{"compound": "tetragonal Zn4SSePo2", "space_group": "I-42m, No. 121", "system": "[110] axis strained uniaxially by +2%", "method": "DFT (LDA)", "calculated energy band gap [eV]": 0.00}
{"compound": "ZnTa2O6", "space_group": "P42/mnm", "method": "N12-SX", "calculated energy band gap [eV]": 4.68, "experiment": "ZnTa2O6 (Pbcn): band gap = 4.36 eV"}
{"compound": "orthorhombic Ag4InGaAl2S8", "space_group": "Amm2, No. 38", "method": "M06-HF", "calculated energy band gap [eV]": 7.34}
{"compound": "orthorhombic LaInO3", "space_group": "Pnma", "system": "+2.4% biaxial strain in the (001) plane", "method": "HSE06@PBE", "calculated energy band gap [eV]": 4.02}
{"compound": "CH4N2O", "space_group": "P21212", "system": "at 0.5 GPa", "method": "HISS", "calculated energy band gap [eV]": 7.90}
{"compound": "orthorhombic Hf4InBi", "space_group": "Cmmm, No. 65", "method": "HSE12s", "calculated energy band gap [eV]": 0.00}
{"compound": "URh2Si2", "space_group": "I4/mmm", "method": "AM05", "calculated energy band gap [eV]": 0.00}
{"compound": "tetragonal SnGe3SSe3", "space_group": "I4mm, No. 107", "method": "DFT-PBEsol", "calculated energy band gap [eV]": 0.16}
{"compound": "orthorhombic LaWO4", "space_group": "Cmmm, No. 65", "method": "PBEsol+U+SOC", "calculated energy band gap [eV]": 0.00}
{"compound": "cubic Cs2PtBr6 (cesium hexabromoplatinate)", "space_group": "Fm-3m, No. 225", "system": "constrained to the Cs2NpBr6 lattice", "method": "mTASK", "calculated energy band gap [eV]": 2.48, "experiment": "unstrained Cs2PtBr6 (Fm-3m): optical gap = 1.88 eV (powder)"}
{"compound": "Ni5CoCu4Bi2", "space_group": "Cm", "method": "HISS", "calculated energy band gap [eV]": 0.00}
{"compound": "monoclinic HfS2Br2", "space_group": "C2/m, No. 12", "method": "rev-vdW-DF2", "calculated energy band gap [eV]": 1.59}